| formula | symmetry | case | experiment | theory | remark | maximum zone-center phonon frequency (no LO-TO splitting) [cm-1] |
|---|---|---|---|---|---|---|
| monoclinic La4PAsBiSb | P2/m | - | - | HSE06 hybrid DFT | without LO-TO splitting | 207 |
| PbWO4 | I41/a | on the lattice of CaWO4 | unstrained PbWO4 (scheelite, I41/a): highest zone-centre phonon 906 cm⁻¹ (300 K, Raman scattering) | HSE06 hybrid DFT | without LO-TO splitting | 969 |